First-principles data

According to r2SCAN, monoclinic lanthanum dititanate (remark: without LO-TO splitting) has a top zone-centre optical mode of 795 cm^-1.
At the r2SCAN+rVV10 with independent particles and HSE06's gap level, NbO(PO4) (P4/n) shows an ε∞ (IPA) of 3.78, a Vd of 32.1, a polarization anisotropy of the absorption onset of 0.01 eV and a linear absorption coefficient at a wavelength of 589 nm of 0.00 per μm.
In experiments on LiCl (Fm-3m), the volume is 17.00 Å³/atom (diffraction). According to r2SCAN, wurtzite lithium chloride has a volume of 20.4 Å3/atom.
At the G₀W₀@r2SCAN level, yttrium calcium oxoborate (#8) shows a lowest direct Eg^QP (G0W0 from r2SCAN) of 7.37 eV and an offset of the smallest direct gap above the band gap in G0W0 starting from r2SCAN of 0.00 eV.
In experiments on VUO5 (Pbcm), the volume is 13.01 Å³/atom (diffraction). According to r2SCAN+rVV10, VUO5 (#57) has a volume of 13.0 Å3/atom.
According to r2SCAN, SrLa2Sc2O7 (I4/mmm) has a ρ of 5.52 g/cm3, a decomposition energy ΔEd (compound minus competing phases) of 41 meV/atom and an atomisation energy per atom of 6.78 eV per atom.
At the isotropic Eliashberg theory in PBEsol level, BaPd2P4 (I4/mmm) shows a superconducting critical temperature Tc from the isotropic Eliashberg equations of 0.0 K.
At the r2SCAN level, Zn2Na2O3 (#14) shows a maximum-to-minimum directional phonon thermal conductivity ratio at 300 K from the r²SCAN functional of 1.4, a lattice thermal conductivity along the least conductive direction at 300 K (r2SCAN) of 1.84 W m-1 K-1, a mean relative phonon linewidth at 300 K (r2SCAN) of 5.5 %, a highest principal lattice thermal conductivity (LTC) at 300 K from an r2SCAN phonon BTE calculation of 2.61 W m-1 K-1, a phonon mean free path at 50% cumulative lattice thermal conductivity at 300 K (BTE, r2SCAN) of 3.0 nm and an average LTC at 300 K excluding isotope scattering, from r2SCAN Boltzmann transport calculations of 2.15 W m-1 K-1.